1. rhombohedral cesium tribromogermanate (space group R3m, #160), ε<sub>biax</sub> = +2% in the (0001) plane: PBE unit cell dimension a 8.206 Å, c-axis lattice parameter 10.16 Å, density ρ 3.742 g/cm3, mean distance to the closest neighbouring atom 2.875 Å, minimum first-shell coordination distance d<sub>min</sub> of Ge 2.566 Å, distance from germanium to the furthest atom in its first coordination sphere 2.566 Å [experimental value: unstrained CsGeBr3 (R3m): a = 7.899, c = 9.998 Å (powder X-ray diffraction)]
2. Y2TaNbO8 (space group C2), -2.25% biaxial strain in the (100) plane: PBEsol distance from oxygen to the furthest atom in its first coordination sphere 1.943 Å, lattice strain perpendicular to the (100) planes 1.582 %
3. rhombohedral TiBiFe2O6 (space group #146), under biaxial strain of +1% in the (0001) plane: PBEsol unit cell dimension a 5.322 Å, c-axis lattice parameter 13.88 Å, density ρ 6.796 g/cm3, mean distance to the closest neighbouring atom 1.992 Å, minimum first-shell coordination distance d<sub>min</sub> of Ti 1.944 Å, distance from titanium to the furthest atom in its first coordination sphere 2.051 Å
4. PbTiN<sub>2</sub> (space group R-3m, #166), external pressure of 2 GPa: PBE unit cell dimension a 3.182 Å, c-axis lattice parameter 17.91 Å, density ρ 8.980 g/cm3, mean distance to the closest neighbouring atom 2.258 Å, minimum first-shell coordination distance d<sub>min</sub> of Pb 2.654 Å, distance from lead to the furthest atom in its first coordination sphere 2.654 Å
5. barium hypomanganate (space group R-3m, #166), uniaxially strained by +1% along [0001]: SevenNet-l3i5 (machine-learned potential) V/N 16 Å³ per atom [experimental value: unstrained Ba3Mn2O8 (R-3m): volume = 15.53 Å³/atom (295 K, diffraction)]
6. CdMnPI (space group Cm, #8): rSCAN magnetization M 0.0 μB per atom
7. Y<sub>4</sub>Co<sub>7</sub>Ge<sub>6</sub> (space group Im-3m, #229): PBE magnetization M 0.0 μB per atom
8. diantimony trisulfide (space group C2/m, #12), uniaxially strained by -1.5% along [100]: PBE+D3(BJ) V/N 24 Å³ per atom [experimental value: unstrained Sb2S3 (Pnma): volume = 24.38 Å³/atom (293 K, diffraction)]